Simulation summary

ordered Ba0.5Sr0.5O (space group R-3m) was studied in WC, where its mean electron effective mass equals 0.53 m_e. CuSnO2 (space group P4mm) (-1.5% uniaxial strain along [100]) was studied in PBE+D3(BJ), where its density of states within about 0.2 eV of the Fermi level equals 0.421 states/eV per atom, its mean Fermi velocity equals 3.462 10⁵ m/s and its uniaxial stress, positive in tension equals -1.986 GPa. Within MACE-MPA-0 (machine-learned potential), TiCoSi (space group P-62m) (uniaxial [1-100] strain of -3%, laterally clamped) is found to have an energy relative to the unstrained cell of 11.30 meV/atom and a uniaxial stress, positive in tension of -9.704 GPa. Within r²SCAN, AlBN2 (space group Pmc2_1) is found to have a mean electron effective mass of 0.67 m_e. SrCu2Sb2 (space group P4/nmm) was studied in revTPSS, where its density of states within about 0.2 eV of the Fermi level equals 0.303 states/eV per atom. Within PW91, LuYO3 (space group P3m1) is found to have a volume of 13 Å³/atom. Within WC, δ-AuSn (-3% isotropic strain within the (11-20) plane) is found to have a volume of 22 Å³/atom. Measurements on unstrained AuSn (P63/mmc) find a volume of 22.35 Å³/atom (diffraction). Within r²SCAN, ZnSiN2 (space group R3m) is found to have a volume of 10 Å³/atom. Within GGA-PBE, GaAlSb2 (space group Cm) is found to have a lattice constant a of 6.373 Å, a lattice constant b of 5.491 Å, a lattice constant c of 6.311 Å, a density of 5.893 g/cm³, a mean distance to the nearest neighbour of 2.834 Å and a β of the conventional cell of 119.8 °. Ti5Nb (space group Pmmm) (+2.4% biaxial strain parallel to (010), zero out-of-plane strain) was studied in optB88-vdW, where its density of states within about 0.2 eV of the Fermi level equals 1.931 states/eV per atom and its mean in-plane stress, positive in tension equals 5.501 GPa. Within PET-OMAD-S (machine-learned potential), Nb3AsP2 (space group C2) (remark: without LO-TO splitting) is found to have a highest zone-center phonon frequency of 379 cm-1. Within GGA-PBEsol, TiGaSb (space group Fdd2) ([001], [010] shear strain component = +0.75%) is found to have a density of states within about 0.2 eV of the Fermi level of 0.387 states/eV per atom, an energy relative to the unstrained cell of 0.162 meV/atom and a shear stress of 0.384 GPa.